Calculated properties

HfSiO4 (hafnium silicate) in Cmmm, #65 by SevenNet-l3i5 (machine-learned potential) => bulk elastic modulus 242 GPa
WRe3O12 in Pmm2, #25 by r2SCAN+rVV10 (remark: doubtful: it includes the strain energy of another functional's geometry) => E_form -1.7 eV atom⁻¹
Na2KTlF6 in Fm-3m, #225 by PBE+U => hole conductivity effective mass (directional harmonic mean) 1.872 m_e
AlRhCo2 in Pmmm by PBEsol (remark: doubtful) => Fermi-surface average of v_F 2.076 10⁵ m/s
MgTe in F-43m by HSE06 => calculated min. direct gap 3.255 eV; vs observed: band gap = 3.5 eV (quoted in the Experimental column of Table 1)
ordered CdS0.5Se0.25Te0.25 in Cm, #8 by Stillinger-Weber (force field) (remark: without LO-TO splitting) => top zone-centre optical mode 360 cm^-1
Er3FeCrS7 in P63, #173 by PBE => E_form -1.7 eV atom⁻¹
TaSi2C3 in P3m1, #156 by SevenNet-l3i5 (machine-learned potential) => arithmetic mean of the Voigt and Reuss shear moduli 76.82 GPa, isotropic Young's modulus in the Voigt–Reuss–Hill (VRH) scheme 204.6 GPa, C11 333.8 GPa, C12 130.6 GPa, C13 132.5 GPa, C33 366.5 GPa
BaSr2Ta3O9 in P4/mmm, #123, at the lattice parameters of BaSr2Ru3O9 by PBE (remark: doubtful) => near-Fermi-level density of states (DOS, window half-width ≈ 0.4 eV) 0.213 states/eV per atom
wurtzite aluminum phosphide in P63mc, #186 by PBE => lowest optical phonon frequency at Γ (imaginary shown as negative) 105.3 cm^-1, average electronic part of the relative permittivity 8.203, long-wavelength refractive index n_∞ averaged over polarisation directions 2.864, optical anisotropy Δn (n_e − n_o) 0.061; vs observed: AlP (F-43m): electronic permittivity = 7.54; AlP (zincblende, F-43m): refractive index = 2.85 (approximate, visible range)
ScInO3 in R32, #155, (0001) in-plane biaxial strain of +2% by PBE => calculated min. direct gap 2.619 eV
Ti5C2N3 in I4/mmm, -0.5% biaxial strain in the (110) plane by PBEsol => volume per atom 9 Å³ per atom
ScGa2AlS6 in R3, #146 by PBE => effective mass of electrons 0.53 m_e
NiCuAl4 in Cmmm by PET-OMat-S (machine-learned potential) => volume per atom 16 Å³ per atom
AgAu2N in P4/mmm, #123 by SCAN => volume per atom 19 Å³ per atom
Mn2Co3Ni3 in P-4m2 by PBE => volume per atom 11 Å³ per atom
GaAl3N4 in Cm, -1% biaxial strain in the (001) plane by PBE+D3 => hole conductivity effective mass (directional harmonic mean) 0.674 m_e, E(ε) − E(0) 2.692 meV atom⁻¹, average in-plane stress (σ_xx + σ_yy)/2 (tensile > 0) -4.009 GPa
InAl2As3 in P3m1 by LDA => lowest optical phonon frequency at Γ (imaginary shown as negative) 47.40 cm^-1
TiN (titanium nitride), (001) in-plane biaxial strain of +1.5%, no out-of-plane cell relaxation by GFN1-xTB (tight binding) (remark: without LO-TO splitting) => top zone-centre optical mode 280 cm^-1
Pd (palladium) by PBE => near-Fermi-level density of states (DOS, window half-width ≈ 0.2 eV) 2.231 states/eV per atom, Fermi-surface average of v_F 2.781 10⁵ m/s, arithmetic mean of the Voigt and Reuss shear moduli 43.61 GPa, isotropic Young's modulus in the Voigt–Reuss–Hill (VRH) scheme 120.4 GPa, structural energy difference ΔE relative to the hcp phase -36.37 meV atom⁻¹, Poisson's ratio ν_H in the Hill approximation 0.381; vs observed: shear modulus = 44 GPa (ultrasonic pulse-echo overlap), Young's modulus = 117 GPa (fcc), Poisson's ratio = 0.39 (fcc)
HfO2 (hafnium oxide) in P42/mnm, #136, at the lattice parameters of VO2 by PBE => average nearest-neighbor distance ⟨d_NN⟩ 1.919 Å, average nearest-neighbor distance at the 6-coordinate Hf site 1.933 Å
B2 AgCd by PBEsol => near-Fermi-level density of states (DOS, window half-width ≈ 0.2 eV) 0.247 states/eV per atom, Fermi-surface average of v_F 15.62 10⁵ m/s
MgGeO2 in P4/nmm by HSEsol => calculated energy band gap 2.4 eV
CoZnTe2 in R-3m, #166 by PBE => lowest optical phonon frequency at Γ (imaginary shown as negative) 64.01 cm^-1
MoSSe in P-6m2, #187, (0001) in-plane biaxial strain of -2% by PBE+D3(BJ) (remark: without LO-TO splitting) => top zone-centre optical mode 465 cm^-1; vs observed: MoSSe (P3m1): highest zone-centre phonon = 442 cm⁻¹ (film, 1 layer, 10 K, Raman)
SrBiFeMnO6 in R3, #146, -4.5% [0001] uniaxial strain by PBE => volume per atom 12 Å³ per atom
γ-MoC in P-6m2 by PBEsol => near-Fermi-level density of states (DOS, window half-width ≈ 0.2 eV) 0.214 states/eV per atom, Fermi-surface average of v_F 5.632 10⁵ m/s
ZrNb6N7 in R-3m, #166 by PET-OMat-S (machine-learned potential) => C44 155.2 GPa, Poisson's ratio ν_H in the Hill approximation 0.345, longitudinal acoustic velocity (polycrystalline average) 6.955 km s⁻¹, isotropic aggregate V_S 3.382 km s⁻¹, Debye characteristic temperature from elastic data 505.5 K
Na13AgNi2O9 in P3, #143 by r2SCAN => largest on-site spin moment 1.640 μ_B
PtCoSi2 in Pmn21, #31 by PBE => calculated energy band gap 0.0 eV
TiMoN2O2 in C2/m, #12, (010) in-plane biaxial strain of +0.5% by PET-OMat-S (machine-learned potential) => E(ε) − E(0) 0.552 meV atom⁻¹, average in-plane stress (σ_xx + σ_yy)/2 (tensile > 0) 1.327 GPa
GeTiO4 in P312, +1% biaxial strain in the (0001) plane, other dimensions held by PBEsol => effective mass of electrons 1.91 m_e